* AgCu2 (Cm), neutral Ag vacancy (site 1 of 3), 36-atom cell: DFT-HSE06 DOS near EF (about ±0.4 eV) 0.235 states/eV per atom
* Ag2HgSI2 (Cmc21): DFT-PBEsol conduction-band effective mass 0.21 m₀
* Mg4YAu5 (P4/mmm), Cd substituting for Mg (next to 8 Au and 6 Mg), 1 in 16: r2SCAN+SOC DOS near EF (about ±0.4 eV) 0.345 states/eV per atom
* (100)-oriented SnGeSSe surface (Pmmn), slab thickness = 4.0 Å: HISS E_vac − E_CBM 3.6 eV
* In5Ga2P6As (R3m), neutral P interstitial, 42-atom cell, from the pure elements: MACE-MPA-0+D3(BJ) (machine-learned potential) E_form 1.6 eV
* NbSnPt₂S₈ (C2/m), neutral antisite Sn on the Pt sublattice, supercell of 24 atoms: TM (remark: doubtful: the cells may differ in a second way, such as a distortion that only some of them made, so their differences needn't come from the stated change) DOS near EF (about ±0.4 eV) 0.201 states/eV per atom
* Zr₂Mo₃Ir (P6₃/mmc): DFT-r2SCAN formation energy per atom -0.4 eV/atom
* (001)-oriented NiCu surface (I4₁/amd), slab thickness = 12.2 Å: DFT-r2SCAN (remark: doubtful) surface energy σ 2.1 J m⁻²
* palmierite-type Ba3Nb2O8 (R-3m), Lu substituting for Ba (6-fold site), 1 in 12: DFT (LDA) (remark: doubtful) M_tot per cell 0.002 μB, largest atomic spin magnetic moment 0.000 μB
* WPd3Cu2 (P4/mmm): DFT-r2SCAN DOS near EF (about ±0.4 eV) 0.589 states/eV per atom
* infinite-layer CaCuO₂: DFT-r2SCAN cell length a 3.843 Å, lattice constant c 3.171 Å; vs measured: a = 3.853, c = 3.177 Å (powder)
* Sc₃Ga (P6₃/mmc): PET-OMat-S (machine-learned potential) formation energy per atom -0.3 eV/atom
* Zr₂VSe₆ (R3̄): PET-OMat-S (machine-learned potential) (remark: doubtful: it includes the strain energy of another functional's geometry) formation energy per atom -1.1 eV/atom
* Mo₃Al₂C (P4₁32), Si incorporated on the Al sublattice, substituted fraction x = 1/8: DFT-r2SCAN substitution energy 0.1 eV
* (110)-oriented Sc₄ZrRh surface (C2/m), slab thickness = 9.4 Å: DFT-r2SCAN WF 3.0 eV
* Bi₃TeS₂ (P3̄m1), C incorporated on the S sublattice (6-fold site), substituted fraction x = 1/12: MACE-MPA-0+D3(BJ) (machine-learned potential) substitution energy 4.5 eV
* Na₃Ca₂TaO₆ (Fddd): DFT-HSE06 calculated minimum direct energy gap 6.013 eV
* copper aluminate spinel: optB88-vdW DOS near EF (about ±0.4 eV) 0.517 states/eV per atom, spin polarisation in the vicinity of the Fermi level -57.58 %, largest atomic spin magnetic moment 0.577 μB
* Ti2CGe (R-3m), neutral Ge-on-Ti antisite, 28-atom cell, from the pure elements: DFT-r2SCAN E_form 4.0 eV
* PtSe (P4₂/m), neutral antisite Se on the Pt sublattice (site 1 of 3), Se-rich environment, 32 atoms per supercell: PET-MAD-S 1.6 (machine-learned potential) E_form 0.6 eV
* (010)-oriented CuBSSe surface (Cc), slab thickness = 3.6 Å: DFT-PBEsol calculated VBM–CBM gap 1.7 eV
* (100)-oriented Ti₅Si surface (Cmmm), slab thickness = 9.8 Å: r2SCAN+rVV10 DOS near EF (about ±0.2 eV) 1.244 states/eV per atom
* Ag₂CoSn₃Se₈ (R3̄m): DFT (LDA) DOS near EF (about ±0.4 eV) 0.272 states/eV per atom, largest atomic spin magnetic moment 0.000 μB
* Cs2SnZn2Te4 (C2/m), (010) surface, 9.0 Å film: DFT (LDA) calculated VBM–CBM gap 1.1 eV
* Nb3CN2 (Immm), (001) surface, 4.7 Å film: DFT-PBEsol WF 3.7 eV
* AgGa₂Se₄ (I4̄), Cd incorporated on the Ga sublattice (site 2 of 2), substituted fraction x = 1/10: DFT-r2SCAN (remark: doubtful: it includes the strain energy of another functional's geometry) substitution energy 1.1 eV
* Al₂GaP₃ (C2/m): DFT-HSE06 DOS near EF (about ±0.4 eV) 0.321 states/eV per atom
* anti-ReO3 copper(I) nitride, Cd incorporated on the Cu sublattice, substituted fraction x = 1/24: DFT-r2SCAN calculated HOMO-LUMO energy gap ΔEHL 0.000 eV
* K2AlF6, (10-10) film, about 10 Å thick (on the ordered crystal's own axes): DFT (LDA) WF 7.9 eV
* Ga₃Al₂As₃Sb₂ (Cm), Te incorporated on the As sublattice (next to 1 Al and 3 Ga), substituted fraction x = 1/9: DFT (LDA) (remark: doubtful: it includes the strain energy of another functional's geometry) substitution energy 0.9 eV
* (100)-oriented YBiV₂O₈ surface (I4̄m2), slab thickness = 10.8 Å: DFT (LDA) calculated VBM–CBM gap 2.7 eV; vs measured: bulk Bi0.5Y0.5VO4 (alloy, I41/amd): band gap = 2.7 eV (diffuse reflectance onset)
* BaPb₃O₄ (Pm): rSCAN (remark: doubtful: it includes the strain energy of another functional's geometry) mixing enthalpy with respect to Pbcm PbO and Pbcm BaO -35.29 meV per atom